{"formula": "monoclinic Ti2W (010)", "sg": "P2_1/m", "case": "film 4.5 angstroms in thickness", "xc": "r2SCAN+SOC", "remark": "doubtful: it includes the strain energy of another functional's geometry", "surface energy σ [J m-2]": 2.27}
{"formula": "NbW3S2Se6", "sg": "Imm2", "xc": "r2SCAN+rVV10", "cell parameter a [angstrom]": 3.311, "cell length b [angstrom]": 25.68, "c [angstrom]": 5.736}
{"formula": "rhombohedral In3Se (10-10)", "sg": "R-3m", "case": "film 4.5 angstroms in thickness", "xc": "HISS", "calculated bandgap [eV]": 0.00}
{"formula": "orthorhombic TiNb2 (001)", "sg": "Cmcm", "case": "film 7.1 angstroms in thickness", "xc": "PBEsol", "average DOS within approximately ±0.2 eV of the Fermi level [states/eV per atom]": 1.287}
{"formula": "orthorhombic titanium sesquioxide (Ti2O3)", "sg": "Immm", "case": "P substitutional on O (site 1 of 2), 1/27 substitution", "xc": "HSE06", "remark": "doubtful: the cells may differ in a second way, such as a distortion that only some of them made, so their differences needn't come from the stated change", "ΔE_sub [eV]": 6.39}
{"formula": "Hf3Pd2NiGaAl2", "case": "(010) film, film thickness ca. 12 Å, Miller–Bravais indices {10-10} in the hexagonal parent, Pt substitution at the outermost Pd positions", "xc": "PBEsol", "average DOS within approximately ±0.2 eV of the Fermi level [states/eV per atom]": 0.578}
{"formula": "hexagonal YScCTe", "sg": "P6_3mc", "case": "neutral interstitial C, 32 atoms per supercell, pure elements as reference", "xc": "PBEsol", "E_f [eV]": 0.61}
{"formula": "hexagonal Ta2W2MoN5", "sg": "P-6m2", "case": "neutral Mo monovacancy, 40 atoms per supercell", "xc": "LDA", "average DOS within approximately ±0.4 eV of the Fermi level [states/eV per atom]": 0.336}
{"formula": "hexagonal BaLaAu4 (11-20)", "sg": "P6/mmm", "case": "film 4.8 angstroms in thickness", "xc": "PBEsol", "surface energy σ [J m-2]": 0.90}
{"formula": "MgSn2", "sg": "P-62m", "xc": "r2SCAN", "average DOS within approximately ±0.4 eV of the Fermi level [states/eV per atom]": 0.470}
{"formula": "rhombohedral RuNiCu2 (11-20)", "sg": "R3m", "case": "film 6.4 angstroms in thickness", "xc": "HSE03", "remark": "doubtful: the cells may be in different spin or electronic states, so their differences needn't come from the stated change", "workfunction [eV]": 4.36}
{"formula": "4H-silicon carbide (10-10)", "case": "slab thickness 5.3 Å, H-passivated", "xc": "HSE06", "calculated bandgap [eV]": 4.26, "expt.": "bulk SiC (4H polytype, P63mc): band gap 3.26 eV"}
{"formula": "Fe4AlSi3", "sg": "P4/mmm", "case": "Zn substituting for Al, 1 in 4", "xc": "HSE06", "average DOS within approximately ±0.4 eV of the Fermi level [states/eV per atom]": 0.183}
{"formula": "ScIn2N3", "sg": "Immm", "case": "neutral In vacancy, 30-atom cell", "xc": "PBE0-1/3", "remark": "doubtful: the moment doesn't fit the electron count, so bands are partly filled on this k-mesh", "calculated maximum gap around the Fermi energy [eV]": 1.088, "calculated electronic gap between occupied and empty levels [eV]": 0.000, "total magnetic moment per cell [Bohr magnetons]": 2.75, "max. atomic spin moment m_s [Bohr magnetons]": 0.451}
{"formula": "orthorhombic NbCoAl", "sg": "Pnma", "xc": "r2SCAN+rVV10", "atomic volume [Å³/atom]": 14.2}
{"formula": "cubic Rb2NaRuF6", "sg": "Fm-3m", "case": "neutral Cu in an interstitial position, 30 atoms per supercell", "xc": "PBEsol", "average DOS within approximately ±0.4 eV of the Fermi level [states/eV per atom]": 0.468, "near-E_F spin polarization [%]": -57.48, "total magnetic moment per cell [Bohr magnetons]": 2, "max. atomic spin moment m_s [Bohr magnetons]": 0.513}
{"formula": "Y2PtIn", "sg": "P4/mmm", "case": "(110) surface, 12.5 Å film", "xc": "HSE06", "average DOS within approximately ±0.2 eV of the Fermi level [states/eV per atom]": 0.568}
{"formula": "Ir3Zn2", "sg": "R-3m", "case": "(10-11) surface, 9.4 Å film", "xc": "PBEsol", "average DOS within approximately ±0.2 eV of the Fermi level [states/eV per atom]": 0.909}
{"formula": "Zr5Pb3Sb", "sg": "P63/mcm", "xc": "PBEsol", "average DOS within approximately ±0.4 eV of the Fermi level [states/eV per atom]": 0.504}
{"formula": "SnHgS2", "sg": "P-1", "case": "(010) surface, 10.4 Å film", "xc": "r2SCAN+SOC", "calculated bandgap [eV]": 0.00}
{"formula": "monoclinic lead cobalt tungstate (Pb2CoWO6)", "sg": "C2/m", "xc": "EV93", "remark": "not the ground state", "max. atomic spin moment m_s [Bohr magnetons]": 2.634}
{"formula": "CuAgBiO3", "sg": "Pc", "xc": "r2SCAN", "B_0 [GPa]": 78}
{"formula": "La6ZnIn", "sg": "I4/mmm", "xc": "PBEsol", "c33 [GPa]": 42.46, "c44 [GPa]": 33.81, "Voigt-Reuss-Hill Poisson ratio ν_VRH": 0.273, "longitudinal sound velocity v_l (polycrystalline) [km s⁻¹]": 2.948, "aggregate shear-wave velocity V_S [km s⁻¹]": 1.648, "θ_D from elastic constants [K]": 174.3}
{"formula": "rhombohedral ordered Mg0.5Hg0.5S (11-20)", "sg": "R-3m", "case": "film 3.9 angstroms in thickness", "xc": "WC", "valence band maximum below the vacuum level [eV]": 5.98}
{"formula": "trigonal Sr2Ni3 (10-10)", "sg": "P-3m1", "case": "film 14.0 angstroms in thickness", "xc": "r2SCAN+rVV10", "calculated bandgap [eV]": 0.00}
{"formula": "trigonal Al2BP2As", "sg": "P3m1", "xc": "PBEsol", "formation enthalpy [eV per atom]": -0.27}
{"formula": "orthorhombic MnNiGe", "sg": "Pnma", "case": "neutral Mn monovacancy, 24 atoms per supercell", "xc": "HSE06", "average DOS within approximately ±0.4 eV of the Fermi level [states/eV per atom]": 0.369, "near-E_F spin polarization [%]": -14.37, "total magnetic moment per cell [Bohr magnetons]": 25.84, "max. atomic spin moment m_s [Bohr magnetons]": 4.078}
{"formula": "monoclinic SrPb2O2Cl2", "sg": "C2/m", "xc": "rVV10", "lowest q = 0 optical phonon frequency ν_opt (minus sign if imaginary) [cm⁻¹]": 51.50}
{"formula": "monoclinic Sn2Ge5", "sg": "Cm", "xc": "OFR2", "average DOS within approximately ±0.4 eV of the Fermi level [states/eV per atom]": 0.075}
{"formula": "tetragonal Ag2CuSnS4", "sg": "I-4", "case": "neutral interstitial Sn, 32 atoms per supercell, pure elements as reference", "xc": "PBEsol", "E_f [eV]": 0.42}
{"formula": "VSn2", "sg": "I4/mcm", "xc": "SevenNet-0 (machine-learned potential)", "atomic volume [Å³/atom]": 20.5, "expt.": "VSn2 (Fddd): volume 20.24 Å³/atom (diffraction)"}
{"formula": "trigonal CaScPt2Ga2", "sg": "P-3m1", "case": "Mg substitutional on Sc, 1/6 substitution", "xc": "r2SCAN", "average DOS within approximately ±0.4 eV of the Fermi level [states/eV per atom]": 0.521}